Simulation summary

HSE06 predicts that rhombohedral ordered Ge0.7Si0.3 (R3m) (+1.5% uniaxial strain along [0001]) has a theoretical VBM–CBM gap of 0.89 eV. LDA gives rhombohedral Ag3Au3GaSb (R3m) a theoretical VBM–CBM gap of 0.00 eV. HSEsol predicts that orthorhombic ScPb2TaO6 (Pmm2) has a theoretical VBM–CBM gap of 3.43 eV. PBE gives orthorhombic Ti2Mo2CN3 (Imm2) a theoretical VBM–CBM gap of 0.00 eV. PBE0@PBE predicts that cubic CaF2 (Fm-3m) (+1% uniaxial strain along [001]) has a theoretical VBM–CBM gap of 9.94 eV. Measurements on unstrained CaF2 (Fm-3m) find a band gap of 12.0 eV (298 K). PBE predicts that monoclinic Ga3Al3As2Sb4 (Cm) (-1.6% biaxial strain in the (100) plane) has a theoretical VBM–CBM gap of 0.28 eV. PBE0 gives BaPbHf2O6 (P4/mmm) (at 5 GPa) a theoretical VBM–CBM gap of 5.47 eV. PBEsol+D3 predicts that monoclinic ordered Sn0.5Si0.5O2 (P2) (+1% uniaxial strain along [010]) has a theoretical VBM–CBM gap of 2.13 eV. SCAN predicts that orthorhombic WTiO4 (Pmmm) (-1.5% biaxial strain in the (100) plane) has a theoretical VBM–CBM gap of 0.00 eV. AM05 predicts that tetragonal ordered Cd0.5Zn0.5Se (P-4m2) has a theoretical VBM–CBM gap of 0.77 eV. Measurements on Cd0.5Zn0.5Se (alloy, F-43m) find a band gap of 2.1 eV (experimental value quoted from Adachi's 2009 compilation). PBEsol predicts that tetragonal Sr2TiVO6 (P4/mmm) (+2.25% shear strain between [100] and [001]) has a theoretical VBM–CBM gap of 0.00 eV. HSE06 predicts that AlBN2 (P-6m2) has a theoretical VBM–CBM gap of 3.64 eV. HSE06@PBE gives tetragonal PbAl2HfO6 (P4/mmm) a theoretical VBM–CBM gap of 3.50 eV. PBE0 gives AgFeC2O6 (R-3) (-2% uniaxial strain along [0001]) (remark: not the ground state) a theoretical VBM–CBM gap of 3.04 eV. GLLB-SC predicts that monoclinic YInSc5N7 (Cm) (-1% biaxial strain in the (001) plane) has a theoretical VBM–CBM gap of 1.81 eV. RPBE gives cubic Ru2Ni (Fm-3m) (on the lattice of Fe2Ni) a theoretical VBM–CBM gap of 0.00 eV.